DFT results

CoNiO2 in #227
functional: MACE-MPA-0 (machine-learned potential)
volume: 9.9 Å³ per atom

GeSi2C2Sn in #44
functional: PBEsol+D3(BJ)
density of states within about 0.2 eV of the Fermi level: 0.262 states/eV per atom

Al4P3As in #38
functional: PBEsol
volume: 21.1 Å³ per atom

Al4As3Sb in #8, (010) in-plane biaxial strain of +1.5%
functional: PBEsol
hole mass (harmonic mean over directions): 0.209 m_e
energy relative to the unstrained cell: 4.516 meV/atom
mean in-plane stress, positive in tension: 1.990 GPa

MgCdZn2S4 in #156, -1.5% uniaxial strain parallel to [0001]
functional: PBEsol
energy relative to the unstrained cell: 1.373 meV/atom
uniaxial stress, positive in tension: -1.359 GPa

stannite Cu2HgGeS4, +2.25% uniaxial strain parallel to [110]
functional: r2SCAN
energy relative to the unstrained cell: 2.603 meV/atom
uniaxial stress, positive in tension: 1.910 GPa

Ba3TaTi2O9 in #123, -4.5% uniaxial strain parallel to [100]
functional: r2SCAN
largest spin moment on one atom: 0.365 μB

α-cristobalite GaPO4, +1.6% uniaxial strain parallel to [010]
functional: LDA
hole mass (harmonic mean over directions): 3.337 m_e

MgF2 in #180
functional: PBEsol+D3
mean electron effective mass: 6.35 electron masses

TiMoCu2 in #99
functional: r2SCAN
density of states within about 0.2 eV of the Fermi level: 0.976 states/eV per atom
mean Fermi velocity: 2.255 10⁵ m/s

ZrCoH3 in #63, +1.12% [001]/[010] shear strain
functional: PBE
density of states within about 0.2 eV of the Fermi level: 0.369 states/eV per atom
spin polarisation near the Fermi level: 1.38 %
largest spin moment on one atom: 0.658 μB
energy relative to the unstrained cell: 0.207 meV/atom
shear stress: 0.743 GPa

Ga2AlPAs2 in #6, (001) in-plane biaxial strain of -2%
functional: PBE
hole mass (harmonic mean over directions): 0.184 m_e

WAsI in #187, under an applied pressure of 2 GPa
functional: PBE+D3(BJ)
lattice constant a: 3.327 Å
lattice constant c: 12.63 Å
density: 10.58 g/cm³
mean distance to the nearest neighbour: 2.665 Å
shortest distance from W to its first shell of neighbours: 2.544 Å
longest distance from W to its first shell of neighbours: 2.785 Å

ZnTiBr6 in #148
functional: PBEsol
volume: 25.3 Å³ per atom

Pt3PdSi4 in Pmc21, -1.5% uniaxial strain along [100]
functional: PBEsol
density of states within about 0.4 eV of the Fermi level: 0.255 states/eV per atom
energy relative to the unstrained cell: 1.512 meV/atom
uniaxial stress, positive in tension: -2.207 GPa

Pb3S2Se in I4/mmm
functional: PBEsol
elastic constant C44: 18.33 GPa
Poisson's ratio (Hill average): 0.268
longitudinal speed of sound in a polycrystal: 3.542 km/s
transverse speed of sound in a polycrystal: 1.995 km/s
elastic Debye temperature: 221.3 K

Li4AgInSn2 in #166
functional: PET-OMat-S (machine-learned potential)
lowest optical phonon at the zone centre (negative if imaginary): 51.71 cm⁻¹

SiO2 in #33, +1.6% uniaxial strain parallel to [001]
functional: MACE-MPA-0 (machine-learned potential)
remark: without LO-TO splitting
highest zone-center phonon frequency: 1162 cm⁻¹
experimental value: unstrained SiO2 (rutile (stishovite), P42/mnm): highest zone-centre phonon 967 cm⁻¹ (Raman scattering)

Ga4SeS3 in #156, (0001) in-plane biaxial strain of +1.5%
functional: PET-MAD-S 1.6+D3(BJ) (machine-learned potential)
energy relative to the unstrained cell: 4.337 meV/atom
mean in-plane stress, positive in tension: 2.011 GPa

wurtzite AlN in #186
functional: r2SCAN
remark: without LO-TO splitting
highest zone-center phonon frequency: 740 cm⁻¹
experimental value: AlN (F-43m): highest zone-centre phonon 646 cm⁻¹ (film, infrared spectroscopic ellipsometry)

Zn2SeTe in P3m1, at 6 GPa
functional: PW91
theoretical band gap: 0.85 eV
experimental value: ZnSe0.5Te0.5 (alloy, F-43m) at ambient pressure: band gap 2.3 eV

Ir2GeSi in #31
functional: PBEsol
formation energy: -0.52 eV per atom

MoW3 in Fm-3m
functional: EAM (force field)
volume: 15.9 Å³ per atom

Sc4GaN5 in #166
functional: PBE
hole mass (harmonic mean over directions): 0.652 m_e

Ge2Si in #74, +2.25% [001]/[100] shear strain
functional: HSE06@PBE
theoretical band gap: 0.90 eV

ellisite (Tl3AsS3), under an applied pressure of 4 GPa
functional: HSE06@PBE
theoretical smallest direct gap: 1.027 eV

C15 Au2Na, +1.5% uniaxial strain parallel to [110]
functional: LDA (VWN)
density of states within about 0.2 eV of the Fermi level: 0.245 states/eV per atom

NbSiCSn in #156
functional: PBE
volume: 18.6 Å³ per atom

SrB2SnO6 in R-3, on the lattice of CaB2SnO6
functional: PBE
static dielectric constant: 9.7

CaCu5-type LaNi5, (0001) in-plane biaxial strain of -1.6%
functional: PET-OMat-S (machine-learned potential)
volume: 13.9 Å³ per atom
experimental value: unstrained LaNi5 (P6/mmm): volume 14.42 Å³/atom (diffraction)

Cs2ZrI6 in Fm-3m
functional: HSE06
theoretical smallest direct gap: 2.672 eV

RePt9 in #187
functional: rSCAN
density of states within about 0.2 eV of the Fermi level: 1.373 states/eV per atom